Crystal & Symmetry & Case & experiment & Functional & Result \\
\hline
MoSi2C3 & P3m1 & under biaxial strain of +1% in the (0001) plane & - & PBEsol & lattice constant a 3.118 Å; lattice constant c 16.09 Å; density 4.612 g/cm³; mean distance to the nearest neighbour 1.921 Å; shortest distance from Si to its first shell of neighbours 1.881 Å; longest distance from Si to its first shell of neighbours 1.953 Å \\
YLuAl2O6 & I-42m & - & - & PBE & lattice constant a 5.236 Å; lattice constant c 7.450 Å; density 6.729 g/cm³; mean distance to the nearest neighbour 1.973 Å \\
Mg4ZnCdO6 & Pm & +1% biaxial strain in the (001) plane & - & r2SCAN & lattice constant a 5.341 Å; lattice constant b 3.072 Å; lattice constant c 7.446 Å; density 5.042 g/cm³; mean distance to the nearest neighbour 2.123 Å; shortest distance from Mg to its first shell of neighbours 2.079 Å \\
ScAuGe & P63mc & - & a = 4.308 Å (Guinier powder X-ray diffraction) & r2SCAN & lattice constant a 4.325 Å; lattice constant c 6.916 Å; density 9.324 g/cm³; mean distance to the nearest neighbour 2.677 Å; shortest distance from Ge to its first shell of neighbours 2.596 Å; longest distance from Ge to its first shell of neighbours 3.237 Å \\
titanium(IV) oxide-II & - & under biaxial strain of -3% in the (010) plane & TiO2 (Pbcn): a = 4.531, b = 5.501, c = 4.906 Å (powder, on the paper's own axes); unstrained TiO2 (α-PbO2 type, Pbcn): density = 4350 kg/m³ (theoretical density from unit cell) & PBE & lattice constant a 4.445 Å; lattice constant b 5.760 Å; lattice constant c 4.783 Å; density 4.332 g/cm³; mean distance to the nearest neighbour 1.861 Å; shortest distance from O to its first shell of neighbours 1.861 Å \\
lanthanum hexaboride & Pm-3m & - & a = 4.154 Å (cubic hexaboride, 200 K, neutron powder diffraction), density = 4.73 g/cm³ & r2SCAN & lattice constant a 4.153 Å; density 4.725 g/cm³; mean distance to the nearest neighbour 1.860 Å \\
BaTi2SnS6 & P4/mmm & pressure: 1 GPa & - & PBE & lattice constant a 4.783 Å; lattice constant c 9.486 Å; density 4.163 g/cm³; mean distance to the nearest neighbour 2.569 Å; shortest distance from S to its first shell of neighbours 2.345 Å; longest distance from S to its first shell of neighbours 2.398 Å \\
ZnSnS2 & P-6m2 & pressure: 0.5 GPa & - & rev-vdW-DF2 & lattice constant a 3.831 Å; lattice constant c 16.89 Å; density 3.842 g/cm³; mean distance to the nearest neighbour 2.433 Å; shortest distance from Zn to its first shell of neighbours 2.233 Å; longest distance from Zn to its first shell of neighbours 2.233 Å \\
SnSi2Ge3 & Imm2 & -1% uniaxial strain along [010] & - & PBEsol & lattice constant a 4.045 Å; lattice constant b 12.00 Å; lattice constant c 5.748 Å; density 4.676 g/cm³; mean distance to the nearest neighbour 2.422 Å; shortest distance from Sn to its first shell of neighbours 2.594 Å \\
C5SnN8 & I-4 & - & - & PBEsol & lattice constant a 6.629 Å; lattice constant c 5.564 Å; density 3.950 g/cm³; mean distance to the nearest neighbour 1.389 Å; shortest distance from Sn to its first shell of neighbours 2.061 Å; longest distance from Sn to its first shell of neighbours 2.061 Å \\
KNaVF6 & F-43m & - & - & PBEsol & lattice constant a 8.212 Å; density 2.723 g/cm³; mean distance to the nearest neighbour 2.012 Å \\
Sr2ZrTiO6 & Amm2 & pressure: 8 GPa & - & PBEsol & lattice constant a 7.848 Å; lattice constant b 5.638 Å; lattice constant c 5.667 Å; density 5.435 g/cm³; mean distance to the nearest neighbour 2.053 Å; shortest distance from Sr to its first shell of neighbours 2.618 Å \\
ordered ZnS0.625Se0.375 & P3m1 & uniaxially strained by -2% along [1-100] & - & r2SCAN & lattice constant a 3.829 Å; lattice constant c 25.52 Å; density 4.651 g/cm³; mean distance to the nearest neighbour 2.352 Å; shortest distance from Se to its first shell of neighbours 2.404 Å; longest distance from Se to its first shell of neighbours 2.455 Å \\
Nb3Mo5N8 & Cm & uniaxially strained by +0.8% along [100] & - & PBE & lattice constant a 10.07 Å; lattice constant b 5.790 Å; lattice constant c 5.722 Å; density 8.668 g/cm³; mean distance to the nearest neighbour 2.184 Å; shortest distance from N to its first shell of neighbours 2.161 Å \\
ScInGa2O6 & R3 & - & - & PBE & lattice constant a 5.277 Å; lattice constant c 14.11 Å; density 5.786 g/cm³; mean distance to the nearest neighbour 2.027 Å \\
defect pyrochlore CsW2O6 & - & - & a = 10.321 Å (single crystal, 250 K, synchrotron single-crystal X-ray diffraction) & PBEsol & lattice constant a 10.33 Å; density 7.194 g/cm³; mean distance to the nearest neighbour 2.075 Å; shortest distance from O to its first shell of neighbours 1.928 Å; longest distance from O to its first shell of neighbours 1.928 Å \\
α-disodium disulfide & P-62m & - & a = 7.629, c = 5.394 Å (X-ray rotation and powder photographs), density = 2.01 g/cm³ (α, Na2O2 type) & PBE & lattice constant a 7.671 Å; lattice constant c 5.383 Å; density 1.999 g/cm³; mean distance to the nearest neighbour 2.523 Å; shortest distance from S to its first shell of neighbours 2.137 Å; longest distance from S to its first shell of neighbours 2.155 Å \\
ordered Ta0.5Nb0.5Ru & P4mm & under biaxial strain of +3% in the (110) plane & - & r2SCAN & lattice constant a 3.049 Å; lattice constant c 28.11 Å; density 12.12 g/cm³; mean distance to the nearest neighbour 2.665 Å; shortest distance from Ru to its first shell of neighbours 2.598 Å; longest distance from Ru to its first shell of neighbours 3.411 Å \\
CuAlSn2O6 & R3 & - & - & PBE & lattice constant a 5.329 Å; lattice constant c 13.84 Å; density 6.207 g/cm³; mean distance to the nearest neighbour 1.998 Å \\
WGeSi & Cm & uniaxially strained by -0.8% along [001] & - & PBEsol & lattice constant a 8.637 Å; lattice constant b 3.263 Å; lattice constant c 12.54 Å; density 11.19 g/cm³; mean distance to the nearest neighbour 2.615 Å; shortest distance from W to its first shell of neighbours 2.579 Å \\
MgAl & R-3m & - & - & PBE & lattice constant a 3.031 Å; lattice constant c 14.69 Å; density 2.186 g/cm³; mean distance to the nearest neighbour 3.010 Å \\
TiNbCu2 & Pmm2 & - & - & PBE & lattice constant a 2.733 Å; lattice constant b 4.663 Å; lattice constant c 4.685 Å; density 7.450 g/cm³; mean distance to the nearest neighbour 2.700 Å; shortest distance from Nb to its first shell of neighbours 2.703 Å \\
Mn8Ni6P7 & P-6 & - & - & PBE & lattice constant a 9.163 Å; lattice constant c 3.425 Å \\
Sr2ZrSnO6 & I4/m & - & - & PBEsol & lattice constant a 5.720 Å; lattice constant c 8.258 Å; density 5.915 g/cm³; mean distance to the nearest neighbour 2.169 Å; shortest distance from Zr to its first shell of neighbours 2.071 Å; longest distance from Zr to its first shell of neighbours 2.078 Å \\